monoclinic Cr3NbO8 (Pm, monoclinic) by r²SCAN+rVV10 -> total magnetic moment per atom 0.58 Bohr magnetons per atom
orthorhombic VCdTlF7 (Cmcm, orthorhombic) by r²SCAN -> total magnetic moment per atom 0.10 Bohr magnetons per atom
tetragonal TiNbPb2O6 (P4/mmm, tetragonal) by HSE03 (remark: doubtful: a missing or small moment may come from starting with too little spin, or none) -> total magnetic moment per atom 0.00 Bohr magnetons per atom
Rb2MnSe2 (Ibam), +2.4% biaxial strain in the (100) plane by GGA-PBEsol -> total magnetic moment per atom 1.00 Bohr magnetons per atom
tetragonal Eu2STe (P4/mmm, tetragonal), +2% uniaxial strain along [001], other dimensions held by GGA-PBE -> total magnetic moment per atom 3.49 Bohr magnetons per atom
AlFe2B2 MAB phase, +0.5% biaxial strain in the (100) plane by GGA-PBE -> total magnetic moment per atom 0.53 Bohr magnetons per atom; vs experiment: unstrained AlFe2B2 (orthorhombic AlFe2B2 type, Cmmm): saturation moment per atom = 0.5 μB (powder, SQUID magnetometry)
Ni2PtPd (C2/m), -1% biaxial strain in the (001) plane by WC -> total magnetic moment per atom 0.51 Bohr magnetons per atom
tetragonal Ru2LaKO6 (P4/mmm, tetragonal) by SCAN (remark: doubtful) -> total magnetic moment per atom 0.01 Bohr magnetons per atom
tetragonal CoMnK2F6 (P4/mmm, tetragonal), +2.4% uniaxial strain along [100] by GGA-PBEsol (remark: not the ground state) -> total magnetic moment per atom 0.77 Bohr magnetons per atom
orthorhombic NiPtCoFe (Pmmm, orthorhombic), +1% biaxial strain in the (001) plane by GGA-PBEsol -> total magnetic moment per atom 1.39 Bohr magnetons per atom; vs experiment: unstrained Fe0.25Co0.25Ni0.25Pt0.25 (alloy, Fm-3m): saturation moment per atom = 1.456 μB (50 K, isothermal magnetization curve)
hexagonal Ag2Ni9Ca (P63/mmc, hexagonal) by GGA-PBE -> total magnetic moment per atom 0.29 Bohr magnetons per atom
monoclinic Sn2VS2Se4 (Cm, monoclinic), +1.5% biaxial strain in the (001) plane by PBE+D3(BJ) -> total magnetic moment per atom 0.12 Bohr magnetons per atom